First-principles data

In the lab, unstrained CaZrO3 (Pnma) shows a volume of 12.87 Å³/atom (diffraction). Calculations on orthorhombic CaZrO3 (Pnma) (+2.4% biaxial strain in the (010) plane) with SevenNet-l3i5+D3(BJ) (machine-learned potential) yield an atomic volume of 13.5 Å3/atom.
Calculations on monoclinic C₄H₇BrINTe₂ (Cc) (pressurized to 6 GPa) with DFT-HSE06 yield an a-axis length of 16.20 Å, a cell length b of 5.782 Å, a c-axis lattice parameter of 11.72 Å, a density of 4.277 g/cc, a mean NN distance of 1.443 Å and a minimum first-shell coordination distance d_min of I of 2.724 Å.